compound; symmetry; experimental value; method; remark; result
GaAlNP; P3m1; -; PET-OMat-S (machine-learned potential); -; "C44 51.52 GPa; VRH Poisson's ratio 0.269; empirically predicted hardness H_V 9.157 GPa; aggregate compressional wave velocity V_P 7.098 km/s; transverse wave speed c_T in a polycrystalline solid 3.989 km/s; Debye temperature Θ_D from the average sound velocity 530.8 K"
AlB2-type tungsten diboride; P6/mmm; -; PET-OMat-S (machine-learned potential); -; "C44 108.0 GPa; VRH Poisson's ratio 0.313; aggregate compressional wave velocity V_P 5.716 km/s; transverse wave speed c_T in a polycrystalline solid 2.982 km/s; Debye temperature Θ_D from the average sound velocity 479.1 K"
β-mercury; -; "Debye temperature = 93 K (β (tetragonal)); Hg (solid, R-3m): Poisson's ratio = 0.364 (83 K), longitudinal speed of sound = 1.7 km/s (solid, probably near melting point)"; optB88-vdW; doubtful: it relaxed to a cell whose proportions differ from the given one's by over 8%; "C44 5.70 GPa; VRH Poisson's ratio 0.396; aggregate compressional wave velocity V_P 1.261 km/s; transverse wave speed c_T in a polycrystalline solid 0.523 km/s; Debye temperature Θ_D from the average sound velocity 57.29 K"
face-centered cubic iridium; -; C44 = 270 GPa (0 K), Poisson's ratio = 0.26, longitudinal speed of sound = 5.38 km/s (298 K), transverse speed of sound = 3050 m/s (fcc), Debye temperature = 420 K (cubic); DFT-PBEsol; -; "C44 297.2 GPa; VRH Poisson's ratio 0.234; aggregate compressional wave velocity V_P 5.666 km/s; transverse wave speed c_T in a polycrystalline solid 3.337 km/s; Debye temperature Θ_D from the average sound velocity 456.6 K"